Simulation summary

compound  space group  system  functional  result  measured
tetragonal Al5IrNi3Pt  P4mm, no. 99  -  HSEsol  DOS near EF (about ±0.2 eV) 0.237 states/eV per atom  -
monoclinic C4H16Cl4FeN2  P21/c, no. 14  at 2 GPa  SevenNet-l3i5+D3(BJ) (machine-learned potential)  V/N 9.6 Å³/atom  C4H16Cl4FeN2 (P21/c) at ambient pressure: volume 11.92 Å³/atom (173 K, diffraction)
cubic Co2GaGe  Fm-3m, no. 225  fixed Co2AlGe cell  GGA-PBEsol  C12 170.8 GPa; C44 70.48 GPa; max. atomic spin moment ms 0.601 Bohr magnetons; Poisson's ratio (Voigt–Reuss–Hill average) 0.357; longitudinal wave velocity of the polycrystalline aggregate 5.648 km s⁻¹; transverse acoustic velocity vT in polycrystalline form 2.663 km s⁻¹  -
rutile (O2Ti)  -  -  RPA@r2SCAN  relative energy E_rel (reference: Pbcn structure) 12.51 meV/atom  -
orthorhombic NbO4Sc  Cmmm, no. 65  under uniaxial strain of +1.6% in the [100] direction, other dimensions fixed  HLE16  calculated Eg 2.04 eV  NbO4Sc (P2/c): optical gap 4.8 eV (from a fit with excitons, not a Tauc plot, at room temperature, by diffuse reflectance, on a powder)
rhombohedral O8V2Zn3  R-3m, no. 166  +1% isotropic strain within the (0001) plane  HSE  V/N 11.3 Å³/atom  -
rhombohedral ClF6K  R-3m, no. 166  -  HSE  unit-cell edge length a 5.425 Å; c 14.87 Å; crystal density 2.478 g cm⁻³; avg. NN distance rNN 1.934 Å; shortest bond length from K to its first coordination sphere 3.078 Å; longest center-to-vertex distance in the K coordination polyhedron 3.078 Å  -
hexagonal RbTe  P-62m, no. 189  at 1 GPa  HSE  V/N 45.1 Å³/atom  -